According to DFT-r2SCAN, a sheet of WTe2 has an electron affinity of 3.75 eV.
At the DFT-r2SCAN level, a sheet of Mo2ReS3Se3 (+1.5% biaxial strain in its plane) shows an energy relative to the unstrained cell of 6.086 meV/atom and a mean in-plane stress, positive in tension of 2.197 N/m.
In experiments on Sn (I41/amd), the bulk modulus is 58.2 GPa (cast). According to GFN1-xTB (tight binding), lonsdaleite-type elemental tin has a bulk modulus of 58 GPa.
According to DFT-PBE, Pb3ZrHf2O9 (space group Amm2) has a calculated smallest direct gap of 2.766 eV.
When SrSnO3 (Pnma) is measured, the volume is 13.13 Å³/atom (diffraction). According to revTPSS, cubic strontium tin oxide (space group Pm-3m) has a volume of 13.7 Å³ per atom.
At the DFT-r2SCAN level, C15 TiCo2 (space group Fd-3m) (+3% uniaxial strain along [001]) shows a calculated band gap of 0.00 eV.
At the DFT-HSE06 level, Pb3As2O8 (space group C2) (on the lattice of Pb3V2O8) shows a calculated smallest direct gap of 4.747 eV.
According to MACE-MPA-0 (machine-learned potential), TiVO4 (space group P21/m) (-3% biaxial strain in the (100) plane) has an energy relative to the unstrained cell of 13.41 meV/atom and a mean in-plane stress, positive in tension of -3.910 GPa.
At the DFT-PBE level, Sc2InAlN4 (space group Cm) shows a volume of 11.1 Å³ per atom.
According to DFT-PBEsol, PbCdTe2 (space group R-3m) (-0.75% biaxial strain in the (0001) plane) has a lattice constant a of 4.372 Å, a lattice constant c of 21.67 Å, a density of 7.983 g/cm³, a mean distance to the nearest neighbour of 3.059 Å, a shortest distance from Cd to its first shell of neighbours of 3.012 Å and a longest distance from Cd to its first shell of neighbours of 3.012 Å.
In experiments on SiO2 (P3221), the band gap is 9.0 eV (quartz, approximate). At the DFT (LDA) level, α-quartz silicon dioxide shows a calculated band gap of 5.44 eV.
At the SevenNet-0 (machine-learned potential) level, Ca2RuSnO6 (space group I4/m) shows a lowest optical phonon at the zone centre (negative if imaginary) of -167.5 cm⁻¹.